Q: What does r²SCAN+rVV10 give for Ir₃AsSe₇ in No. 146?
A: The net magnetization is 0.00 μB/atom.

Task: estimate the r²SCAN+rVV10 result for Rb₂MoSe₄ in No. 62.
Answer: net magnetization 0.00 μB/atom

Task: estimate the DFT-r2SCAN result for a (010)-oriented surface of Sr₃MgZr₄(AsO₄)₈ in No. 8 (remark: perhaps lowered by a distortion).
Answer: surface energy 1.00 J/m2

Task: estimate the DFT-r2SCAN result for BaZnS₂ in No. 62.
Answer: mass per unit volume 4.46 g/cm^3, decomposition energy (negative if stable) 30 meV per atom and cohesive energy 4.04 eV per atom

Task: estimate the DFT-r2SCAN result for a (100)-oriented surface of A15 Nb₃Al in No. 223.
Answer: r2SCAN-calculated energy of nondissociative adsorption of H₂O -0.90 eV

Task: estimate the r²SCAN+rVV10 result for Ag3SbS3 in P21/c.
Answer: formation enthalpy -0.21 eV per atom
Experiment gives Ag3SbS3 (R3c) a formation enthalpy of -141 kJ/mol, or -0.209 eV/atom (298 K, EMF).

Q: What does r²SCAN+rVV10 give for the (1110) surface of CdZn4O5 in I-4m2?
A: The electron affinity χ from a semilocal functional is 5.29 eV and the depth of the valence band maximum below the vacuum level in semilocal DFT is 5.99 eV.

Q: What does DFT-r2SCAN give for dilute-limit Re incorporation in Hf₂GaN in No. 194?
A: The rhenium heat of solution is 0.68 eV, the ΔH_sol(Re) at saturation is 1.04 eV and the V(cell with one Re solute) − V(pristine cell) is 0.1 Å3.

Q: What does DFT-HSE06 give for AgZn₂AlSe₄ in No. 82?
A: The calculated bandgap is 2.14 eV.

Q: What does r²SCAN+rVV10 give for ScGe₂ in No. 63?
A: The average volume per atom is 18.2 A^3/atom.

Task: estimate the r²SCAN+rVV10 result for Ca2InN in Cmcm.
Answer: calculated bandgap 0.00 eV
Experiment gives it a band gap of 0 eV (a metal, no gap).

Q: What does r²SCAN+rVV10 give for Tb₄Se₅ in No. 87?
A: The average volume per atom is 25.9 A^3/atom.

Task: estimate the r²SCAN+D4 result for BiAl₇C₃₂N₁₆H₃₂Br₂₄ in No. 5.
Answer: mass per unit volume 2.78 g/cm^3 and decomposition energy (negative if stable) 211 meV per atom

Task: estimate the DFT-HSE06 result for scheelite-type HfGeO₄.
Answer: static dielectric constant ε0 15.6

Q: What does r²SCAN+U ΔSCF, scaled to measurement give for LaP3O9 in C2221?
A: The est. first 4f-to-5d transition energy of Ce(III) in absorption is 4.25 eV.

Task: estimate the DFT-r2SCAN result for a (112)-oriented surface of MgCdTe₂ in No. 115 (remark: on (112), C next to Cd, H to Te).
Answer: dissociative chemisorption energy of CH₄ with fragments on neighbouring sites at the r²SCAN level 1.89 eV

Q: What does r²SCAN+U give for BaCaFeF₇ in No. 14 (remark: the magnetic order is undecided)?
A: The maximum atomic magnetic moment μ_max is 4.04 μB, the saturation magnetization is 0.00 T and the energy of the lowest non-ferromagnetic order relative to the ferromagnetic state is -1 meV per magnetic atom.

Task: estimate the DFT-PBEsol result for Ti₂GeSi in No. 11 (compare: elements).
Answer: GGA-PBEsol atomic volume 15.05 A^3/atom and E_form at the PBEsol level -0.762 eV per atom

Task: estimate the DFT-r2SCAN result for Sc15RhMo8O48 in Fmm2.
Answer: mass per unit volume 4.59 g/cm^3, decomposition energy (negative if stable) 50 meV per atom and cohesive energy 6.39 eV per atom

Task: estimate the DFT-r2SCAN result for PdPt₈ in No. 139.
Answer: formation enthalpy -0.01 eV per atom

Task: estimate the r²SCAN+rVV10 result for SrIn3 in P63/mmc.
Answer: net magnetization 0.00 μB/atom

Task: estimate the RPBE against the same mixture relaxed again result for Zr₅Al₂C₃ in No. 166 (compare: mixture).
Answer: energy above the competing-phase mixture (RPBE) 6 meV per atom

Q: What does DFT-r2SCAN give for a neutral carbon vacancy in HfTaC₂ in No. 123 (C-rich conditions)?
A: The defect formation energy is 0.77 eV.

Task: estimate the r²SCAN+U+rVV10 result for MnGe₂Se₄ in No. 12.
Answer: mass per unit volume 4.83 g/cm^3 and decomposition energy (negative if stable) 64 meV per atom